First-principles data

| compound | space group | system | functional | theoretical energy gap [eV] | observed |
|---|---|---|---|---|---|
| Sn₃SeS₅ | P3m1 | - | evGW0@r2SCAN | 1.87 | - |
| cubic BaZrO₃ | Pm3̄m | - | QSGW | 5.62 | band gap = 4.74 eV (cubic perovskite, UV-visible transmittance) |
| MgLaCuP₂ | P3m1 | - | DFT-HSE06 | 1.04 | - |
| W₅MoSi₂ | P4̄m2 | at the lattice parameters of V₅MoSi₂ | DFT-PBEsol | 0.00 | - |
| Na2YBiO4 | P2/m | at 2.5 GPa | DFT-r2SCAN | 2.63 | - |
| CuSc₄AlTe₈ | P4̄2m | at the lattice parameters of CuIn₄AlTe₈ | DFT-PBEsol | 0.82 | - |
| C54 TiSi₂ | Fddd | uniaxially strained by -1.2% along [001] | SCAN+rVV10 | 0.00 | unstrained TiSi2 (face-centred orthorhombic, Fddd): band gap = 0 eV (a metal, no gap) |
| CuC₄N₂H₄Cl₂ | C2/m | pressure: 6 GPa | r2SCAN+D4 | 0.89 | - |
| Mg₃Lu | Fm3̄m | - | DFT-HSE06 | 0.00 | - |
| LuSbBr₆ | C2 | - | HSEsol | 3.84 | - |
| AlSe | Pnnm | - | DFT-HSE06 | 2.34 | - |
| NiAs-type BaO | P6₃/mmc | - | DD-r2SCANH | 4.54 | BaO (Fm-3m): band gap = 4.2 eV (single crystal) |
| Ga₃AlPAs₃ | R3m | pressure: 6 GPa | DFT-HSE06 | 1.95 | - |
| Li₃TaSe₄ | P4̄3m | at the lattice parameters of Li₃VSe₄ | DFT-r2SCAN | 2.90 | - |
| Hf₂TiSe₆ | R3̄ | - | HSE03 | 0.56 | - |
| zinc-blende InP | - | - | QSGW | 1.55 | band gap = 1.35 eV (sphalerite, at Γ) |